First-principles data

Formula & Symmetry & lab value & Functional & V/N [A^3/atom] \\
\hline
beta-BiKSe$_{2}$ & - & volume = 30.22 Å³/atom (298 K, diffraction) & vdW-DF2 & 33.2 \\
fcc Ca & Fm-3m & volume = 43.34 Å³/atom (diffraction) & r²SCAN+rVV10 & 42.7 \\